Simulation summary

[HSE06] fergusonite NbLuO4 (C2/c, No. 15), under biaxial strain of +2% in the (001) plane (remark: without LO-TO splitting): highest zone-center phonon = 822 cm⁻¹
[LAK] L1₂-ordered AgPt3, +2% uniaxial strain parallel to [110]: density of states within about 0.2 eV of the Fermi level = 0.941 states/eV per atom, mean Fermi velocity = 4.032 10⁵ m/s, energy relative to the unstrained cell = 2.171 meV/atom, uniaxial stress, positive in tension = 1.977 GPa
[r2SCAN] Ag5YBa2S6 (C2/m, No. 12), (010) biaxial strain, ε_∥ = +1%, ε_⊥ = 0: lowest optical phonon at the zone centre (negative if imaginary) = 31.61 cm⁻¹
[DD-r2SCANH] MgK2SiS4 (I-42m, No. 121): theoretical band gap = 5.9 eV
[PBEsol] TiZr3N (Pm-3m, No. 221): bulk modulus = 150 GPa
[LDA+SOC] Heusler Co2MnGa (Fm-3m), +1.6% uniaxial strain along [110]: magnetic moment = 1.0 μB per atom; vs measured: unstrained Co2MnGa (Fm-3m): saturation moment per atom 1.018 μB (single crystal, 5 K, SQUID magnetometry)
[r2SCAN+SOC] HfNbGe2 (Imm2), on the lattice of HfMoGe2: density of states within about 0.2 eV of the Fermi level = 0.854 states/eV per atom, mean Fermi velocity = 2.248 10⁵ m/s
[LDA] Au2RhSc (P4/mmm, No. 123), -1.5% uniaxial strain parallel to [110]: density of states within about 0.2 eV of the Fermi level = 0.126 states/eV per atom, energy relative to the unstrained cell = 1.853 meV/atom, uniaxial stress, positive in tension = -3.019 GPa
[rev-vdW-DF2] ordered AlAs0.4Sb0.6 (Imm2, No. 44) (remark: doubtful: it includes the strain energy of another functional's geometry): formation energy = -0.3 eV per atom
[r2SCAN] ordered In0.25Ga0.5Al0.25P (P-4m2, No. 115), under biaxial strain of +0.5% in the (001) plane: theoretical smallest direct gap = 1.740 eV
[HSE06] PtNb5 (Cmmm, No. 65): theoretical band gap = 0.0 eV
[PET-OMat-S (machine-learned potential)] K2Pb2Se3 (C2/m): shear modulus (Hill average) = 6.45 GPa, Young's modulus (Hill average) = 17.09 GPa, Poisson's ratio (Hill average) = 0.325, longitudinal speed of sound in a polycrystal = 2.340 km/s, transverse speed of sound in a polycrystal = 1.193 km/s, elastic Debye temperature = 118.2 K
[r2SCAN+D4] BaCsN3O6 (R3, No. 146): formation energy = -1.1 eV per atom
[GW (G0W0 from PBE)] Ba2PCl (R-3m): theoretical band gap = 2.0 eV
[HSEsol] TaS (P63/mmc) (remark: without LO-TO splitting): highest zone-center phonon = 407 cm⁻¹
[PET-OMAD-S (machine-learned potential)] Al2Ru (I4/mmm, No. 139): bulk modulus = 166 GPa
[B3PW91] BeCdSe2 (P-4m2), +1% biaxial strain in the (001) plane, other dimensions held: theoretical smallest direct gap = 2.767 eV
[PBEsol+D3(BJ)] ordered Mg0.5Zn0.5S0.75Te0.25 (Cmmm, No. 65), in the Mg2Cd2S3Te lattice: density of states within about 0.2 eV of the Fermi level = 0.138 states/eV per atom
[SCAN+rVV10] InRb2CsBr3Cl (Pm, No. 6): volume = 40 Å³ per atom
[r2SCAN] KRb2TeH (P4/mmm, No. 123), +2% uniaxial strain parallel to [100]: volume = 34 Å³ per atom
[M06-SX] SnPbLa2O6 (R-3, No. 148): theoretical smallest direct gap = 4.232 eV
[r2SCAN+SOC] InGa3SbAs3 (Amm2) (remark: doubtful: it includes the strain energy of another functional's geometry): formation energy = -0.4 eV per atom
[HSE06] ScGa3 (Fm-3m): density of states within about 0.2 eV of the Fermi level = 0.534 states/eV per atom, mean Fermi velocity = 8.567 10⁵ m/s
[PBEsol] Co2Al2Ge (P-3m1): elastic constant C33 = 301.7 GPa, elastic constant C44 = 101.6 GPa, Drude plasma energy (mean over directions) = 4.793 eV, Drude plasma energy (in the basal plane) = 5.222 eV, Drude plasma energy (along c) = 3.793 eV, resistivity times mean free path, ρλ (mean over directions) = 10.08 10⁻¹⁶ Ω m²
[PBEsol] Ti2PtAu (P4/mmm): bulk modulus = 191 GPa
[r2SCAN] AlRuW (I4mm, No. 107): density of states within about 0.2 eV of the Fermi level = 0.442 states/eV per atom, mean Fermi velocity = 4.943 10⁵ m/s, Drude plasma energy (mean over directions) = 4.773 eV, Drude plasma energy (in the basal plane) = 4.639 eV, Drude plasma energy (along c) = 5.029 eV, resistivity times mean free path, ρλ (mean over directions) = 12.13 10⁻¹⁶ Ω m²
[HSE06] B5N3PAs (Imm2, No. 44), (100) biaxial strain, ε_∥ = +4.5%, ε_⊥ = 0: theoretical smallest direct gap = 1.214 eV
[LDA] FeRuSrB2 (I-4m2, No. 119) (remark: doubtful: it includes the strain energy of another functional's geometry): formation energy = -0.2 eV per atom
[PBEsol] Si3Ge2Sn (I-4m2, No. 119): shear modulus (Hill average) = 45.69 GPa, Young's modulus (Hill average) = 113.6 GPa, elastic constant C11 = 139.1 GPa, elastic constant C12 = 32.91 GPa, elastic constant C13 = 50.26 GPa, elastic constant C33 = 119.3 GPa
[PET-OMAD-S (machine-learned potential)] NaYAs2O7 (C2), +1% uniaxial strain along [100]: energy relative to the unstrained cell = 0.313 meV/atom, uniaxial stress, positive in tension = 0.703 GPa
[r2SCAN] GaAl3SbAs3 (R3m), -3.6% uniaxial strain along [1-100]: theoretical band gap = 0.3 eV
[BEEF-vdW] Sn8Ru3Co (P422, No. 89): density of states within about 0.4 eV of the Fermi level = 0.726 states/eV per atom